Calculated properties

When ScAlGe (P2₁/m) is calculated with r²SCAN, the calculated energy band gap is 0.00 eV.
We ran PBEsol+DMFT on LiSrCuF₆ (P312) (+0.75% uniaxial strain parallel to [11̄00]) and found that its largest paramagnetic-state d-shell local moment at long times is 1.791 μ_B and its largest equal-time local magnetic moment of any d shell is 1.839 μ_B.
We ran SevenNet-l3i5 (machine-learned potential) on WNb₂VC₄ (Pmm2) and found that its ΔEf is -0.15 eV/atom.
When Pb3O4 (P42/mbc) is measured, the volume is 18.20 Å³/atom (293 K, diffraction). We ran PBEsol on Pb3O4 (Pbam) and found that its atomic volume is 16.6 Å³/atom.
We ran DD-r2SCANH on α-SeO₂ and found that its calculated energy band gap is 6.19 eV.
When CTe₂ (Ibam) is calculated with r2SCAN+D3(BJ), the minimum optical phonon frequency ω_min at the Γ point (imaginary modes negative) is 35.58 1/cm.
We ran GW (G0W0 from HSE06) on ordered Cd₀.₂₅Hg₀.₅Zn₀.₂₅Te (P4̄m2) (+2% (110) biaxial strain) and found that its calculated energy band gap is 0.74 eV.
When W3Mo3SnGe (R3) is calculated with HISS, the calculated energy band gap is 0.00 eV.